monoclinic Mn4Sr7O15(100) [P2_1/c] / r2SCAN meta-GGA / surface energy 0.98 J/m2
monoclinic Ga3InN4 [Cm], palladium on the gallium site (Pd_Ga) / the study of a defect (r2SCAN, against HSE06's band edges) / defect's formation energy in mid-gap, under the growth that favours it 5.48 eV / defect's formation energy in mid-gap on its cheapest site, under the growth that favours it 5.48 eV
In2AsP [P-4m2], interstitial Al / r2SCAN+rVV10 (remark: with one In atom pushed out of its site, sensitive to the k-mesh, may include the filling of a band) / voltage for one added Al atom -0.93 V
tetragonal GaWTi2 [P4/mmm] / r2SCAN meta-GGA / density 9.18 g/cm³ / energy above competing phases 21 meV/atom / cohesive energy 5.39 eV/atom / states at Fermi level 0.52 per eV per atom
In2AlN3 [I-4m2] / r2SCAN+rVV10 / formation energy -0.59 eV/atom
Bi3Te2S [P-3m1], interstitial H / a hydrogen-like model (on r2SCAN+rVV10's band mass) (remark: a hydrogen-like estimate) / defect's deepest level, from the nearer band edge 0.00 eV / defect's acceptor level, above the valence-band top 0.00 eV
tetragonal CuRb2F5 [P4/mmm] / r2SCAN meta-GGA / magnetic moment 0.00 μB/atom
orthorhombic HfGe2(001) [Cmcm] / r2SCAN+rVV10 / surface energy 1.38 J/m2
trigonal MgBi2Ba3O9 [P-3m1] / r2SCAN+rVV10 / bulk modulus 121 GPa
tetragonal MoLa2O6 [I4_1/acd] / r2SCAN+U / volume 15.0 Å³/atom [experimental value: MoLa2O6 (I-42m): volume 14.85 Å³/atom (diffraction)]
tetragonal Sn2Mg4Sr(301) [P4_2/mnm] / r2SCAN meta-GGA / surface energy 0.70 J/m2
tetragonal Zn4Cd8Mg3SrTe16 [I-4] / HSEsol / calculated band gap with spin-orbit coupling 1.69 eV / density 5.29 g/cm³ / energy above competing phases 46 meV/atom